DFT results

When FeMg2BiO6 [R3] is calculated with r2SCAN+U, the largest atomic magnetic moment is 3.97 Bohr magnetons, the Js is 0.00 T and the lowest energy among non-FM spin configurations, referenced to FM is -12 meV per magnetic atom.
We ran r2SCAN on Y5Ge3 [P63/mcm] (remark: the magnetic order is undecided) and found that its largest atomic magnetic moment is 0.03 Bohr magnetons, its Js is 0.01 T, its absolute value of the spin polarization at EF is 2 % and its lowest energy among non-FM spin configurations, referenced to FM is 0.0 meV per magnetic atom.
When BaCuO2 [Cmcm] is calculated with r2SCAN+U, the largest atomic magnetic moment is 0.55 Bohr magnetons, the Js is 0.00 T and the lowest energy among non-FM spin configurations, referenced to FM is -164 meV per magnetic atom.
We ran r2SCAN on Zn3TaSc3 [R3m] (remark: the magnetic order is undecided) and found that its largest atomic magnetic moment is 0.13 Bohr magnetons, its Js is 0.06 T, its absolute value of the spin polarization at EF is 37 % and its lowest energy among non-FM spin configurations, referenced to FM is 4 meV per magnetic atom.
When Fe15GaGe4 [P4/mmm] is calculated with r2SCAN, the largest atomic magnetic moment is 2.74 Bohr magnetons, the Js is 1.82 T, the absolute value of the spin polarization at EF is 18 % and the lowest energy among non-FM spin configurations, referenced to FM is 45 meV per magnetic atom.
We ran r2SCAN on AlIrTiLi [F-43m] and found that its largest atomic magnetic moment is 0.37 Bohr magnetons, its Js is 0.13 T, its absolute value of the spin polarization at EF is 1 % and its lowest energy among non-FM spin configurations, referenced to FM is 9 meV per magnetic atom.
We ran r2SCAN+U on V6O13 [Cm] (remark: the magnetic order is undecided) and found that its largest atomic magnetic moment is 0.94 Bohr magnetons, its Js is 0.21 T, its absolute value of the spin polarization at EF is 100 % and its lowest energy among non-FM spin configurations, referenced to FM is 1 meV per magnetic atom.
We ran r2SCAN on AlVMn2 [Fm-3m] and found that its largest atomic magnetic moment is 3.29 Bohr magnetons, its Js is 0.88 T and its absolute value of the spin polarization at EF is 12 %. Experimentally, it has an ordered moment of 1.5 μB (L21, for Mn, 298 K, neutron powder diffraction) and a saturation moment per atom of 0.485 μB (full Heusler, 5 K, magnetisation).